crystal & symmetry & system & method & remark & ΔE$_{f}$ [eV/atom] & expt. \\
\hline
spinel cadmium chromite & Fd$\bar{3}$m & - & HSE06 & - & -2.04 & - \\
α-magnesium orthosilicate & - & - & PBE0 & - & -2.94 & formation enthalpy -2176.9 kJ/mol (forsterite, 298 K) \\
Cu$_{3}$Ba$_{2}$NaS$_{5}$ & C2/m & - & r2SCAN & - & -1.20 & - \\
Cd4P2I3 & Pbca & - & PBEsol & - & -0.32 & - \\
cubic Laves phase Co$_{2}$Hf & - & - & r2SCAN0 & - & -0.22 & formation enthalpy -118.2 kJ/mol, or -0.4084 eV/atom (298 K, direct synthesis calorimetry) \\
CoTiO3 & R-3 & - & LAK & - & -2.56 & formation enthalpy -1207 kJ/mol (298 K) \\
TaNi3 & P21/m & - & r2SCAN+D3 & - & -0.35 & - \\
iodine monochloride & P2$_{1}$/c & - & HSE06, corrected for spin-orbit coupling & it relaxed far from the starting structure & -0.16 & formation enthalpy -8.4 kcal/mol (298 K) \\
PdMn & Pm$\bar{3}$m & - & AM05 & - & -0.23 & - \\
TiBi$_{12}$O$_{20}$ & I23 & - & r2SCANh & - & -1.45 & - \\
skutterudite rhodium triantimonide & - & - & r2SCAN+D4 & - & -0.44 & formation enthalpy -140 kJ/mol (give or take 0.022, by direct synthesis calorimetry) \\
InAlP2 & I-42d & - & r2SCAN & - & -0.57 & - \\
L12 Pd$_{3}$Fe & - & - & rVV10 & - & -0.07 & formation enthalpy -63.99 kJ/mol (high-temperature direct synthesis calorimetry) \\
GaGd$_{4}$SbS$_{9}$ & Aea2 & - & revPBE+D3 & - & -1.72 & - \\
ZrCuRbS$_{3}$ & Cmcm & - & PBE+D3 & - & -1.33 & - \\
L12 Rh$_{3}$Zr & - & - & r2SCAN & - & -0.74 & - \\
ferroelectric lithium tantalate & - & - & r2SCAN & - & -2.94 & formation enthalpy -1419.2 kJ/mol (hexagonal, 298 K) \\
LiCuVO4 & Imma & - & r2SCANh & - & -2.06 & - \\
PbFCl-type barium fluorochloride & - & - & revPBE & - & -3.18 & - \\
AuCu3-type Pd$_{3}$Lu & - & - & PBE & - & -0.87 & - \\
tricalcium tungstate & P2$_{1}$/c & with r2SCAN cell and atomic positions & RPA & - & -3.01 & formation enthalpy -2930 kJ/mol (298 K, thermochemical tables) \\
gadolinium aluminate perovskite & Pnma & - & revPBE+D3 & - & -3.30 & formation enthalpy -1785 kJ/mol (perovskite, 298 K) \\
ThCr2Si2-type Pd$_{2}$LaAs$_{2}$ & - & - & r2SCANh & - & -1.06 & - \\
chalcopyrite zinc silicon arsenide & I$\bar{4}$2d & - & r2SCAN+D4 & - & -0.28 & formation enthalpy -92.9 kJ/mol \\
GdFeO3 & Pnma & - & HSE06 & - & -2.70 & formation enthalpy -1370 kJ/mol (compiled experimental thermochemistry) \\
KBH4 & P42/nmc & - & optB88-vdW & - & -0.46 & KBH4 (Fm-3m): formation enthalpy -226.9 kJ/mol (single crystal, 298.15 K) \\
orthorhombic BeSiN2 & Pna21 & - & RPBE & - & -1.03 & - \\
B1 tantalum carbide & - & - & r2SCAN+rVV10 & - & -0.72 & formation enthalpy -146.5 kJ/mol, or -0.7592 eV/atom (298 K) \\
CaTi2O4-type magnesium chromite & - & - & PBE & - & -2.12 & MgCr2O4 (Fd-3m): formation enthalpy -1786.1 kJ/mol (298 K) \\
dinickel silicide & Pnma & - & PET-OMat (a learned potential that was trained on PBE), at its own relaxed structure and not DFT's & - & -0.55 & formation enthalpy -34.1 kcal/mol (orthorhombic, 298 K) \\
delta-YH2 & Fm-3m & - & HSE06+D3 & - & -0.86 & formation enthalpy -221.8 kJ/mol (cubic, 298 K) \\
Bi$_{5}$Ti$_{3}$Cs & P6/mmm & - & LDA & - & -0.36 & - \\